We ran HSE06 on MgCdZnSe3 (magnesium cadmium zinc selenide) in Imm2 and found that its calculated smallest direct gap is 2.382 eV.
When ordered SnS1.5Se0.5 in P-1 is calculated with MACE-MPA-0+D3(BJ) (machine-learned potential), the total energy with respect to the Cm-ordered phase is -3.536 meV atom⁻¹.
When K2TeAt6 in I4/m is calculated with PET-MAD-S 1.6 (machine-learned potential), the V/N is 47.9 A^3/atom.
When Ti3Cu4 in I4/mmm (-2.4% uniaxial strain along [001]) is calculated with r2SCAN, the V/N is 13.6 A^3/atom. Measurements on unstrained Ti3Cu4 (I4/mmm) find a volume of 13.86 Å³/atom (diffraction).
When AgCuAl2S4 (silver copper aluminum sulfide) in I-42m (P = 10 GPa) is calculated with SOGGA, the harmonic average of the effective mass of holes over crystal directions is 0.526 m₀.
We ran HSE06 on intermetallic Ir3Pd2Cu in P-3m1 (P = 3 GPa) and found that its density of states within about 0.2 eV of the Fermi energy is 0.891 states/eV per atom.
When KTiTe2 in R3m is calculated with r2SCAN, the heat of formation is -1.03 eV atom⁻¹.
When intermetallic WCo in Pm-3m is calculated with WC (remark: not the ground state), the calculated band gap E_g is 0.00 eV.